{"formula": "hexagonal SiO2", "sg": "P6222, No. 180", "case": "pressure: 4 GPa", "xc": "PBE0@PBE", "computed smallest direct gap [eV]": 8.562, "experiment": "SiO2 (P42/mnm) at ambient pressure: optical gap 8.75 eV (single crystal, 290 K, optical absorption threshold)"}
{"formula": "monoclinic Bi3SbSeTe5", "sg": "Cm, No. 8", "case": "ε_biax = -1% in the (100) plane", "xc": "PET-OMat-S+D3(BJ) (machine-learned potential)", "volume [A^3/atom]": 32.2}
{"formula": "ilmenite NaSbO3", "sg": "R-3, No. 148", "case": "biaxially strained by +1% in the (0001) plane, cell otherwise fixed", "xc": "PBEsol", "m_e* [mₑ]": 0.38}
{"formula": "monoclinic ordered Si0.5Ge0.5", "sg": "Cc, No. 9", "xc": "PBEsol", "E_f [eV per atom]": 0.01}
{"formula": "orthorhombic InAl2Sb2As", "sg": "Imm2, No. 44", "xc": "PET-OMAD-S (machine-learned potential)", "bulk modulus K [GPa]": 51}
{"formula": "GaB4P4As", "sg": "R3m", "xc": "PBEsol", "E_f [eV per atom]": -0.20}
{"formula": "SrAl2NbO6", "sg": "I-42m", "xc": "PBEsol", "volume [A^3/atom]": 10.0}
{"formula": "1T-TaS2", "xc": "PBE+D3(BJ)", "remark": "without LO-TO splitting", "top zone-centre optical mode [1/cm]": 377, "experiment": "TaS2 (2H, P63/mmc): highest zone-centre phonon 400 cm⁻¹ (Raman spectroscopy)"}